Pd<sub>3</sub>Cu<sub>3</sub>Au<sub>2</sub> (space group Cmmm), +2% biaxial strain in the (001) plane | r2SCAN | volume 15 Å³/atom
MgSnSb<sub>2</sub>O<sub>8</sub> (space group C2/m) | MACE-MPA-0+D3(BJ) (machine-learned potential) | lowest optical phonon at the zone centre (negative if imaginary) 95.45 cm⁻¹
Mg<sub>3</sub>SeTe<sub>2</sub> (space group I-4m2) | PET-MAD-S 1.6 (machine-learned potential) | bulk modulus 39 GPa
Zn<sub>3</sub>Sb<sub>2</sub> (space group C2/m), -2.4% biaxial strain in the (010) plane | PBEsol | density of states within about 0.2 eV of the Fermi level 0.059 states/eV per atom | energy relative to the unstrained cell 9.085 meV/atom | mean in-plane stress, positive in tension -2.392 GPa
Zr<sub>4</sub>NbCN<sub>4</sub> (space group R3m), +3.6% biaxial strain in the (0001) plane | PBEsol | energy relative to the unstrained cell 44.73 meV/atom | mean in-plane stress, positive in tension 16.33 GPa
CsAgCdSe2 (space group I-4m2), on the lattice of CsAgCdTe2 | HSE06 | onset of strong absorption (10 per μm) 2.967 eV | reflectance at 589 nm 16.61 % | refractive index at 589 nm 2.351 | extinction coefficient at 589 nm 0.218 | refractive index at 193 nm 2.235 | extinction coefficient at 193 nm 1.169
AuRh<sub>7</sub> (space group Fm-3m) | SevenNet-0 (machine-learned potential) | volume 15 Å³/atom
CaCoNiGa<sub>2</sub> (space group P4<sub>2</sub>/mmc) | HSE12 | density of states within about 0.2 eV of the Fermi level 0.359 states/eV per atom
Cd<sub>3</sub>Zn<sub>8</sub> (space group C2/m) | PET-OMat-S (machine-learned potential) | shear modulus (Hill average) 12.32 GPa | Young's modulus (Hill average) 34.25 GPa | Poisson's ratio (Hill average) 0.391 | longitudinal speed of sound in a polycrystal 3.055 km/s | transverse speed of sound in a polycrystal 1.295 km/s | elastic Debye temperature 167.3 K
Pt<sub>4</sub>Ni<sub>4</sub>Ga (space group I4/mmm) | AM05 | density of states within about 0.2 eV of the Fermi level 1.283 states/eV per atom | spin polarisation near the Fermi level -18.61 % | largest spin moment on one atom 0.301 μB
La<sub>2</sub>CuN<sub>3</sub> (space group Immm) | LDA | density of states within about 0.2 eV of the Fermi level 0.697 states/eV per atom | largest spin moment on one atom 0.070 μB
Cs2PdHg2Cl8 (space group C2/m) | r2SCAN | electron effective mass 2.13 m_e
BaPdZn3 (space group Pm-3m), at 6 GPa | OFR2 | volume 21 Å³/atom
NaEuAg<sub>2</sub>Cu<sub>2</sub>Ge<sub>4</sub> (space group C222) | r2SCAN | transverse speed of sound in a polycrystal 2.087 km/s | elastic Debye temperature 260.5 K
Ta<sub>2</sub>Ni<sub>3</sub>PdAu<sub>2</sub> (space group Ibam), Ibam order with 50% unlike pairs | HSE06 | density of states within about 0.4 eV of the Fermi level 0.536 states/eV per atom
C<sub>10</sub>H<sub>6</sub>Br<sub>6</sub>N<sub>2</sub>O<sub>2</sub> (space group P-1) | SevenNet-0+D3(BJ) (machine-learned potential) (remark: doubtful: it relaxed to a cell whose proportions differ from the given one's by over 8%) | bulk modulus 10 GPa
Sr2PdGa3 (space group Fmmm) | r2SCAN | calculated band gap 0.0 eV
full-Heusler MnCo<sub>2</sub>Al, -1.5% biaxial strain in the (001) plane | TASK | magnetic moment 1.2 μB/atom [experiment: unstrained MnCo2Al (L2_1 Heusler, Fm-3m): saturation moment per atom = 1.01 μB]
MgLa2Cu3Al4 (space group P-4m2) | HSE06 (remark: doubtful) | density of states within about 0.2 eV of the Fermi level 0.550 states/eV per atom
Zr<sub>2</sub>Nb<sub>2</sub>CN<sub>3</sub> (space group Imm2) | PBEsol | volume 12 Å³/atom
Sc<sub>4</sub>Bi<sub>3</sub>Se (space group Cmmm), at 3 GPa | vdW-DF-cx | density of states within about 0.2 eV of the Fermi level 0.377 states/eV per atom
Fe<sub>5</sub>Ir (space group Cmmm) | r2SCAN-L | magnetic moment 2.3 μB/atom
Br (space group C2/m) | PET-MAD-S 1.6+D3(BJ) (machine-learned potential) | volume 33 Å³/atom [experiment: Br (Cmce): volume = 32.25 Å³/atom (80 K, diffraction)]
Ag<sub>8</sub>CuIn<sub>3</sub> (space group P3m1) | PBEsol (remark: without LO-TO splitting) | highest zone-center phonon 211 cm-1